Simulation summary

- GeSi3C in R3m: LDA mean density of states in a window of roughly ±0.2 eV centred on EF 0.111 states/eV per atom
- In3PAs2 in I-4m2: r²SCAN E_form -0.4 eV atom⁻¹
- InGaS2 in P-6m2, +4.5% biaxial strain in the (0001) plane: GW (G0W0 from PBE) computed minimum direct energy gap 0.921 eV
- BiRuAl₂O₆ in R3, #146: PBE net magnetic moment μ 0.1 Bohr magnetons per atom
- Li₂PbGeS₄ in I-4, #82, biaxially strained by -1% in the (001) plane: PBE+D3(BJ) directional harmonic mean hole mass ⟨1/mh*⟩⁻¹ 0.968 m_e
- Mn₃Co₂Al₃ in P-6m2, #187: PBEsol (remark: doubtful: it includes the strain energy of another functional's geometry) E_form -0.1 eV atom⁻¹
- KSn₂AsBr₂ in P-6m2, #187, strained +3.6% in shear between [0001] and [11-20]: PBEsol lowest zone-center optical phonon frequency (negative if imaginary) 45.86 cm-1
- 3R-InSe, uniaxial strain ε = +2.25% along [11-20]: PET-MAD-S 1.6+D3(BJ) (machine-learned potential) (remark: without LO-TO splitting) top zone-centre optical mode 230 cm-1 [experimental value: unstrained InSe (γ (3R), R3m): highest zone-centre phonon 225 cm⁻¹ (single crystal, A1 nonpolar mode, Raman scattering)]
- ZrTi₃Si₄ in Pmm2, #25: PBE cell volume per atom 16 Å^3/atom
- Li₂SiO₃ in Cmc2₁, #36, -2.4% biaxial strain in (100), no Poisson relaxation: LDA mean nearest-neighbour distance 1.692 Å, shortest Li–neighbor distance in the first coordination shell 1.855 Å, longest Li–neighbour distance in the first coordination sphere 2.030 Å
- Sc₂Ge₂S₅ in P-3m1, #164: GLLB-SC computed minimum direct energy gap 1.555 eV
- BiAlO₃ in P4mm, #99: PBEsol ρ_calc 8.077 g/cc, mean nearest-neighbour distance 1.933 Å, lattice parameter a 3.631 Å, cell length c 4.429 Å, shortest interatomic distance involving Bi 2.333 Å [experimental value: BiAlO3 (perovskite, R3c): density 8.201 g/cm³ (from unit-cell volume)]
- Al₃PAsSb in P3m1, #156, uniaxial strain ε = -1% along [11-20]: GW (G0W0 from PBE) computed bandgap energy 1.0 eV
- ω-Ti: PBEsol mean density of states in a window of roughly ±0.2 eV centred on EF 0.962 states/eV per atom, average Fermi velocity 2.347 10⁵ m/s, polycrystalline shear modulus in the Voigt-Reuss-Hill approximation 64.29 GPa, Young's modulus E in the Hill approximation 163.6 GPa, E − E_hcp -13.83 meV/atom, Voigt-Reuss-Hill Poisson ratio ν_VRH 0.273 [experimental value: shear modulus 60 GPa (polycrystal, resonant ultrasound), Young's modulus 152 GPa (polycrystal, resonant ultrasound); Ti (P63/mmc): Poisson's ratio 0.32 (polycrystal, 295 K)]
- TaNbRu₅Co in Immm, #71, uniaxial strain ε = +3% along [100]: PBE lattice parameter a 5.624 Å, cell length b 5.470 Å, cell length c 7.572 Å, ρ_calc 11.95 g/cc, mean nearest-neighbour distance 2.726 Å, shortest Ta–neighbor distance in the first coordination shell 2.726 Å
- Au2GaAlS4 in I-4, at 4.5 GPa: PET-MAD-S 1.6+D3(BJ) (machine-learned potential) cell volume per atom 20 Å^3/atom
- PtNi2 in P-3m1: LDA net magnetic moment μ 0.5 Bohr magnetons per atom
- Sn₂Zr₃CGe₄ in Imm2, #44: PBEsol mean density of states in a window of roughly ±0.2 eV centred on EF 0.339 states/eV per atom
- Ti2Pt2SiGe in P-4m2: r²SCAN directional harmonic mean hole mass ⟨1/mh*⟩⁻¹ 0.655 m_e, polycrystalline shear modulus in the Voigt-Reuss-Hill approximation 72.35 GPa, Young's modulus E in the Hill approximation 190.6 GPa, elastic tensor component C11 283.9 GPa, elastic tensor component C12 95.35 GPa
- WMoO6 in P4mm, +2% biaxial strain in the (001) plane, other dimensions held: HSE06@PBE computed bandgap energy 1.8 eV
- SnO₂ in Fd-3m, #227: PBE electron effective mass 0.26 m_e [experimental value: SnO2 (P42/mnm): electron mass 0.3 m_e (density-of-states)]
- Ti₄GeSi in P-6m2, #187: MACE-MPA-0 (machine-learned potential) (remark: without LO-TO splitting) top zone-centre optical mode 337 cm-1
- delafossite LuAgO₂, +1.5% uniaxial deformation along [11-20], cell otherwise fixed: PBEsol static dielectric constant 11
- ScIn₂Bi₂As in P-6m2, #187: MACE-MPA-0 (machine-learned potential) (remark: doubtful: it includes the strain energy of another functional's geometry) E_form -0.1 eV atom⁻¹